Computed values

GeSi<sub>11</sub> in Cm, biaxially strained by +3.6% in the (001) plane, cell otherwise fixed
functional: Tersoff (force field)
strain energy E<sub>s</sub>: 34.13 meV per atom
half-trace of the in-plane stress tensor (compression negative): 6.959 GPa

InGa<sub>2</sub>AlO<sub>6</sub> in Cm, under uniaxial strain of +2% in the [001] direction
functional: MACE-MPA-0 (machine-learned potential)
strain energy E<sub>s</sub>: 2.991 meV per atom
uniaxial stress (tension positive): 4.169 GPa

InGa<sub>3</sub>TeSe<sub>3</sub> in P3m1, shear strain of +2.4% between the [1-100] and [11-20] directions
functional: PBE+D3(BJ)
remark: doubtful: the gap is so narrow that the bands may be inverted
effective mass of electrons: 0.07 m_e

GaAlN<sub>2</sub> in P3m1, P3m1 atomic arrangement with 17% mixed pairs
functional: HSE06@PBE
computed band gap E<sub>g</sub>: 3.94 eV

NaBiSn<sub>2</sub>O<sub>6</sub> in P4mm, external pressure of 4.5 GPa
functional: PBE0@PBE
computed lowest direct bandgap: 4.786 eV

GeSiO4 in Cmmm
functional: RPBE
computed lowest direct bandgap: 2.407 eV

cubic strontium zirconate
functional: DFT-PBE
computed band gap E<sub>g</sub>: 3.33 eV

ordered Mg0.5Cd0.5Cl2, nanosheet, in-plane ε_xx = ε_yy = -0.75%
functional: DFT-PBEsol
EA: 3.54 eV

Pt in Fm-3m
functional: GFN1-xTB (tight binding)
cell volume per atom: 17.3 Å3/atom
experiment: volume 15.09 Å³/atom (diffraction)

Mg<sub>3</sub>NH<sub>3</sub> in Pm-3m
functional: PET-OMat-S (machine-learned potential)
bulk modulus: 80 GPa

antiperovskite Sc<sub>3</sub>AlN
functional: DFT-PBE
density of states within about 0.2 eV of the Fermi energy: 0.447 states/eV per atom

Pb<sub>4</sub>SeTe<sub>3</sub> in P4/mmm
functional: PET-OMat-S (machine-learned potential)
cell volume per atom: 34.2 Å3/atom

protactinium oxytribromide in C2/m
functional: rVV10
enthalpy of formation: -2.38 eV atom⁻¹

MoAg in Cmmm
functional: PET-OMAD-S (machine-learned potential)
remark: without LO-TO splitting
maximum zone-center phonon frequency (no LO-TO splitting): 211 cm⁻¹

MgZnO2 in P-4m2, -2.4% biaxial strain in the (110) plane
functional: PBE+D3(BJ)
harmonic average of the effective mass of holes over crystal directions: 0.787 m_e
strain energy E<sub>s</sub>: 4.895 meV per atom
half-trace of the in-plane stress tensor (compression negative): -2.722 GPa

Co<sub>3</sub>PdSi<sub>4</sub> in R3, under uniaxial strain of +0.5% in the [0001] direction
functional: GFN1-xTB (tight binding)
strain energy E<sub>s</sub>: 0.133 meV per atom
uniaxial stress (tension positive): 0.611 GPa

YSc<sub>2</sub>In<sub>2</sub>N<sub>5</sub> in Immm
functional: DFT-PBEsol
remark: doubtful
effective mass of electrons: 0.64 m_e

Co<sub>7</sub>Cu<sub>3</sub> in Amm2
functional: DFT-PBEsol
enthalpy of formation: 0.09 eV atom⁻¹

CuCr<sub>2</sub>Mn<sub>2</sub>O<sub>8</sub> in Cmce
functional: DFT (r2SCAN)
largest on-site spin moment: 3.980 μ_B

Cd<sub>2</sub>SSe in Cc
functional: Stillinger-Weber (force field)
ΔE vs. Pmc21 order: 2.105 meV per atom

MgZn5O6 in Cm
functional: DFT-PBEsol
harmonic average of the effective mass of holes over crystal directions: 0.602 m_e

InGa2SbN4 in P-42m
functional: DFT-PBE
cell volume per atom: 14.5 Å3/atom

Sn<sub>4</sub>S<sub>2</sub>TeSe in Pm
functional: DFT-PBEsol
lattice parameter a: 4.518 angstrom
unit cell dimension b: 4.119 angstrom
c lattice constant: 11.38 angstrom
theoretical density: 5.845 g/cm^3
mean distance to the closest neighbouring atom: 2.685 angstrom
β (conventional cell): 90.62 deg

BaCaTi2O6 in Pm
functional: DFT (LDA)
computed band gap E<sub>g</sub>: 2.10 eV